Calculated properties

| formula | space group | functional | result | lab value |
|---|---|---|---|---|
| hexagonal Li2O | P63/mmc, no. 194 | HSE06 | calculated least direct gap 7.21 eV | - |
| orthorhombic K2TiO3 | Cmcm, no. 63 | HSE06 | calculated least direct gap 5.18 eV | - |
| orthorhombic InOI | Pmmn, no. 59 | HSE06 | calculated least direct gap 2.37 eV | - |
| trigonal CsSnSiH | P3m1, no. 156 | HSE06 | calculated least direct gap 1.47 eV; density 4.16 g/cm³ | - |
| alpha-NaN3 | - | HSE06 | calculated least direct gap 5.83 eV; density 1.82 g/cm³; energy above competing phases -4 meV/atom | NaN3 (F5_1, trigonal, R-3m): density = 1.846 g/cm³ |
| monoclinic VO2(OH) | C2, no. 5 | HSE06 | calculated least direct gap 3.24 eV | - |
| RbIO3 | Cc | r2SCAN | calculated least direct gap 4.19 eV | RbIO3 (R3m): optical gap = 4.0 eV (at an unstated temperature) |
| trigonal Li2WO3(TeO3) | P31c, no. 159 | HSE06 | calculated least direct gap 4.57 eV | - |